Q: What does PBEsol give for the neutral Ti vacancy in hexagonal N3 Nb2 Ti1 [P-6m2, No. 187] (48-site supercell)?
A: The electronic DOS in a window of about ±0.4 eV centered on the Fermi energy is 0.325 states/eV per atom.

Q: What does PBEsol give for the neutral C vacancy (next to 6 Ti) in trigonal C2 S2 Ti3 Zr1 [P3m1, No. 156] (32-site supercell)?
A: The electronic DOS in a window of about ±0.4 eV centered on the Fermi energy is 0.415 states/eV per atom.

Task: estimate the vdW-DF-C09 result for monoclinic Bi4 S2 Se1 [C2/m, No. 12].
Answer: electronic DOS in a window of about ±0.4 eV centered on the Fermi energy 0.198 states/eV per atom

Task: estimate the optB88-vdW result for Zr-site W (8-fold site) in hexagonal Mn1 Sb3 Zr5 [P63/mcm, No. 193] (1-in-20 replacement).
Answer: electronic DOS in a window of about ±0.4 eV centered on the Fermi energy 0.784 states/eV per atom, spin polarization P close to the Fermi level -9.91 %, net spin magnetic moment per cell 8.379 μ_B and maximum site-projected spin moment 2.382 μ_B

Task: estimate the r²SCAN result for the neutral Pd vacancy in tetragonal Ni5 Pd4 [I4/mmm, No. 139] (27-site supercell).
Answer: electronic DOS in a window of about ±0.4 eV centered on the Fermi energy 0.899 states/eV per atom, spin polarization P close to the Fermi level -69.66 %, net spin magnetic moment per cell 16.41 μ_B and maximum site-projected spin moment 0.979 μ_B

Q: What does r²SCAN give for Co-site W in cubic Al1 Co2 Ta1 [Fm-3m, No. 225] (1-in-16 replacement)?
A: The electronic DOS in a window of about ±0.4 eV centered on the Fermi energy is 0.304 states/eV per atom, the spin polarization P close to the Fermi level is 67.17 %, the net spin magnetic moment per cell is 13 μ_B and the maximum site-projected spin moment is 1.231 μ_B.

Task: estimate the HSE12 result for a neutral Hg-on-In antisite defect (next to 2 Hg and 4 Te) in monoclinic Hg1 In4 Te3 [P2/c, No. 13] (32-site supercell).
Answer: electronic DOS in a window of about ±0.4 eV centered on the Fermi energy 0.300 states/eV per atom

Q: What does SG4 give for trigonal Ag1 Cu2 [P-3m1, No. 164]?
A: The electronic DOS in a window of about ±0.4 eV centered on the Fermi energy is 0.298 states/eV per atom.

Q: What does r²SCAN give for the neutral Zr vacancy in tetragonal N4 Sc4 Zr1 [I4/m, No. 87] (36-site supercell)?
A: The electronic DOS in a window of about ±0.4 eV centered on the Fermi energy is 0.335 states/eV per atom.

Q: What does r²SCAN give for N-site O (site 6 of 8) in monoclinic Al2 N8 Si3 Zn3 [Pm, No. 6] (1-in-16 replacement)?
A: The electronic DOS in a window of about ±0.4 eV centered on the Fermi energy is 0.186 states/eV per atom.

Task: estimate the LDA result for SrAg2Zn [R-3m].
Answer: electronic DOS in a window of about ±0.4 eV centered on the Fermi energy 0.396 states/eV per atom

Q: What does LDA give for the neutral Fe vacancy (site 1 of 2) in monoclinic Al4 Fe8 U1 [C2/m, No. 12] (26-site supercell) (remark: doubtful)?
A: The electronic DOS in a window of about ±0.4 eV centered on the Fermi energy is 1.264 states/eV per atom, the spin polarization P close to the Fermi level is -19.52 %, the net spin magnetic moment per cell is 16.14 μ_B and the maximum site-projected spin moment is 1.550 μ_B.

Task: estimate the PBEsol+SOC result for cubic Cu2 Ti1 [Fd-3m, No. 227].
Answer: electronic DOS in a window of about ±0.4 eV centered on the Fermi energy 1.139 states/eV per atom, maximum site-projected spin moment 1.161 μ_B and largest orbital moment magnitude on any atom 0.014 μ_B

Task: estimate the BLYP result for tetragonal Ge1 Rh1 Si2 Sr1 [I4mm, No. 107].
Answer: electronic DOS in a window of about ±0.4 eV centered on the Fermi energy 0.383 states/eV per atom

Q: What does r2SCAN+rVV10 give for Ag substituting for Mn (site 4 of 4) in Mn [I-43m] (1 in 29) (remark: doubtful: the run may have ended in a false, metastable or unconverged electronic or spin state)?
A: The electronic DOS in a window of about ±0.4 eV centered on the Fermi energy is 1.101 states/eV per atom, the spin polarization P close to the Fermi level is -35.40 %, the net spin magnetic moment per cell is 99.21 μ_B and the maximum site-projected spin moment is 3.843 μ_B.

Task: estimate the MS-PBEl result for monoclinic Sb5 Se1 Y6 [C2/m, No. 12].
Answer: electronic DOS in a window of about ±0.4 eV centered on the Fermi energy 0.215 states/eV per atom

Q: What does HSE06 give for Pt-site Ir in A15 Mo3Pt (12.5% Ir-doped) (remark: doubtful)?
A: The electronic DOS in a window of about ±0.4 eV centered on the Fermi energy is 0.831 states/eV per atom.

Q: What does r²SCAN give for rock-salt ScS [Fm-3m]?
A: The electronic DOS in a window of about ±0.4 eV centered on the Fermi energy is 0.533 states/eV per atom, the Hill-averaged shear modulus G_H is 58.11 GPa, the Young's modulus (Voigt–Reuss–Hill average) is 147.5 GPa, the C11 is 252.2 GPa, the C12 is 33.63 GPa and the C44 is 37.00 GPa.

Task: estimate the r²SCAN result for fcc Co.
Answer: electronic DOS in a window of about ±0.4 eV centered on the Fermi energy 0.756 states/eV per atom, spin polarization P close to the Fermi level -62.51 % and maximum site-projected spin moment 1.851 μ_B
Experimentally, Co (cubic close-packed (fcc), nanocrystalline, Fm-3m) has an ordered moment of 1.8 μB (film, 21.6 nm, for Co, 300 K, SQUID magnetometry).

Task: estimate the PBEsol result for Rb-site Ba in tetragonal Br2 Cl4 Rb2 V1 [I4/mmm, No. 139] (1-in-8 replacement).
Answer: electronic DOS in a window of about ±0.4 eV centered on the Fermi energy 0.442 states/eV per atom, spin polarization P close to the Fermi level 99.90 %, net spin magnetic moment per cell 5 μ_B and maximum site-projected spin moment 1.183 μ_B

Q: What does HSE06 give for F substituting for O (site 3 of 12) in Sr3LaTa2Fe2O12 [P1] (4.17% F)?
A: The electronic DOS in a window of about ±0.4 eV centered on the Fermi energy is 0.003 states/eV per atom, the net spin magnetic moment per cell is 17 μ_B and the maximum site-projected spin moment is 4.183 μ_B.

Task: estimate the PBEsol result for the neutral Ca vacancy in tetragonal Ca1 Ir2 Zn4 [I4/mmm, No. 139] (28-site supercell).
Answer: electronic DOS in a window of about ±0.4 eV centered on the Fermi energy 0.549 states/eV per atom

Task: estimate the HSE12s result for Co3Pt5 [P4/mmm].
Answer: electronic DOS in a window of about ±0.4 eV centered on the Fermi energy 0.316 states/eV per atom, spin polarization P close to the Fermi level -10.64 % and maximum site-projected spin moment 2.631 μ_B

Q: What does r2SCAN+rVV10 give for neutral N in an interstitial position in cubic In1 Ti3 [Fm-3m, No. 225] (32-site supercell)?
A: The electronic DOS in a window of about ±0.4 eV centered on the Fermi energy is 0.862 states/eV per atom, the spin polarization P close to the Fermi level is -19.39 % and the maximum site-projected spin moment is 1.553 μ_B.